vdW-DF predicts that Sn2Te3 in R-3m has a calculated band gap of 0.00 eV. r2SCAN+SOC predicts that Au2Ag6Sb in Immm (remark: doubtful) has a density of states within about 0.2 eV of the Fermi level of 0.243 states/eV per atom. DFT (PBEsol) gives HfVRuNi in P4mm a density of states within about 0.2 eV of the Fermi level of 1.093 states/eV per atom and a mean Fermi velocity of 2.241 10⁵ m/s. PBEsol+D3(BJ) predicts that RbMgSb in P4/nmm has a calculated band gap of 1.12 eV. DFT-LDA gives WMo2O8 in P-3m1 a density of states within about 0.4 eV of the Fermi level of 0.278 states/eV per atom. MACE-MPA-0 (machine-learned potential) gives TaV2Si6 in C222 (at 5 GPa) a volume of 13.0 Å³/atom. DFT (PBEsol) predicts that Ni3AlAg2Cu9 in Cm has an energy of formation of 0.02 eV/atom. PBEsol+D3(BJ) predicts that C5H10CdN4O4S2 in P212121 (P = 4 GPa) (remark: doubtful) has a hole mass (harmonic mean over directions) of 2.931 m_e. PET-OMAD-S (machine-learned potential) predicts that MgPb2ZnTe4 in Pmm2 (remark: without LO-TO splitting) has a top optical phonon of 233 cm-1. TM gives CdZr3Se in Cmcm a calculated band gap of 0.00 eV. PET-MAD-S 1.6+D3(BJ) (machine-learned potential) predicts that CS2 in P42/mnm (remark: doubtful: it relaxed to a cell whose proportions differ from the given one's by over 8%; without LO-TO splitting) has a top optical phonon of 1536 cm-1. Experiment gives CS2 (Cmce) a highest zone-centre phonon of 1530 cm⁻¹ (ATR infrared). optPBE-vdW gives Re2MoTe6 in P-6m2 a volume of 28.3 Å³/atom.